First-principles data

r²SCAN gives MgHfPd$_2$Ga$_2$ [P-3m1, No. 164] an optical absorption per unit volume of a small spherical particle in water between 400 and 700 nm of 18 μm²/μm³ and an optical absorption per unit volume of a small spherical particle in water between 700 and 1350 nm of 7.9 μm²/μm³.
r2SCAN+rVV10 gives In$_2$GaBr$_3$ [Immm, No. 71] a V/N of 33.3 Å³ per atom.
r²SCAN gives ScMg$_2$Au$_4$Zn [R-3m, No. 166] a calculated band gap of 0.00 eV.
r2SCAN+U+rVV10 gives Li$_2$TlMnBr$_6$ [R-3, No. 148] a shortest Li–Br bond length of 2.55 Å, a shortest Mn–Br bond length of 2.61 Å and a shortest Tl–Br bond length of 2.79 Å.
r²SCAN gives KFeUS$_3$ [Cmcm, No. 63] a magnetic moment on the iron atom of 2.92 μB and a magnetic moment on the uranium atom of -2.04 μB.
r2SCAN+rVV10 shifted to the HSE06 gap predicts that C$_{11}$H$_{20}$Cl$_3$NO$_3$ [P2$_1$, No. 4] has a refractive index at 589 nm for light polarized along c of 1.60, a n$_b$(589 nm) of 1.61 and a RI (589 nm, ⊥ bc plane) of 1.64.
r²SCAN gives SrIrSn$_2$Ge [I4mm, No. 107] a principal EFG component V$_{zz}$ at the Sr site of 1.52 ×10²¹ V/m², an asymmetry parameter of the electric field gradient at Sr of 0.00, a magnitude of the Sr quadrupole coupling constant of 11.2 MHz, a highest nuclear quadrupole resonance frequency of strontium of 1.87 MHz, a principal EFG component V$_{zz}$ at the Sn site of 29.4 ×10²¹ V/m² and an asymmetry parameter of the electric field gradient at Sn of 0.14.
r²SCAN predicts that Ti3TaN4 [Pm-3m] has a Ti 3d partial density of states at the Fermi level per eV per Ti atom of 0.79, a Ta 5d partial density of states at the Fermi level per eV per Ta atom of 0.47 and a N 2p partial density of states at the Fermi level per eV per N atom of 0.11.
r²SCAN predicts that SrNiRhAs$_2$ [P4/nmm, No. 129] has a lightness (L*) of 77, a colour parameter a* of -1, a b* coordinate in CIELAB colour space of 17 and a metric chroma C*$_{ab}$ of 17.
r²SCAN predicts that Ag6ZnSn [Amm2] has an unscreened free-electron (Drude) plasma energy of 7.25 eV, a smallest principal Drude plasma energy ħω_p of 6.86 eV, a −ε′/ε″ (633 nm) of 1.6, an α$_s$ (opaque sample) of 20 %, a daylight transmittance of a 10 nm film of 28 % and an energy width ΔE of the hyperbolic window of 0.00 eV.
r2SCAN+rVV10 gives C$_2$H$_7$O$_8$PSr [P2$_1$/c, No. 14] a V/N of 9.3 Å³ per atom. In experiments on it, the volume is 9.66 Å³/atom (298 K, diffraction).
r²SCAN predicts that Ti$_2$Co$_6$C [Fm-3m, No. 225] has a Ti 3d partial density of states at the Fermi level per eV per Ti atom of 0.045, a Co 3d partial density of states at the Fermi level per eV per Co atom of 0.36 and a C 2p partial density of states at the Fermi level per eV per C atom of 0.048.
r2SCAN+rVV10 predicts that LiRaPo$_2$ [P4/nmm, No. 129] has a V/N of 35.5 Å³ per atom.
r2SCAN+U predicts that BaInVF$_6$ [P3m1, No. 156] has a shortest V–F bond length of 1.94 Å, a shortest In–F bond length of 2.74 Å and a shortest Ba–F bond length of 2.76 Å.
r²SCAN predicts that Pt$_8$Al$_2$Ge [C2/m, No. 12] has a Pt 5d partial density of states at the Fermi level per eV per Pt atom of 0.38, an Al 3p partial density of states at the Fermi level per eV per Al atom of 0.18, a Ge 4s partial density of states at the Fermi level per eV per Ge atom of 0.062 and a Ge 4p partial density of states at the Fermi level per eV per Ge atom of 0.14.
HSE predicts that HfSiS [P4/nmm] has a calculated band gap of 0.00 eV. Measurements on it find a band gap of 0 eV (PbFCl-type tetragonal, metallic, no gap).